W₂NbTe₃ [P2₁/m] by r2SCAN+rVV10 → volume 27.4 Å³ per atom
KGeBr2F [P21/m] by r2SCAN+rVV10 → volume 30.5 Å³ per atom
Sn₃MgBa [Pnma] by DFT (r2SCAN) → volume 31.4 Å³ per atom
Li2Ca3N6 [P63/mcm] by r2SCAN+rVV10 → volume 12.2 Å³ per atom
RhLaH₃ [P2₁/m] by DFT (r2SCAN) → volume 11.8 Å³ per atom
PtPdSr₆ [Fm3̄m] by DFT (PBE) → volume 54.9 Å³ per atom
Rb₂Ge₂Si₂O₇ [P3̄1m] by r2SCAN+rVV10 → volume 15.6 Å³ per atom
LiHg(BF4)F2 [P1] by DFT (r2SCAN) → volume 13.5 Å³ per atom
KGe₅P₇ [Pmc2₁] by r2SCAN+rVV10 → volume 26.1 Å³ per atom
Ca₃BO₃As [R3̄c] by DFT (r2SCAN) → volume 16.0 Å³ per atom
Ta₂TiC₂ [R3̄m] by DFT (r2SCAN) → volume 12.4 Å³ per atom
NiAs-type ZrTe [P63/mmc] by r2SCAN+D4 → volume 23.9 Å³ per atom [measured: volume = 22.75 Å³/atom (diffraction)]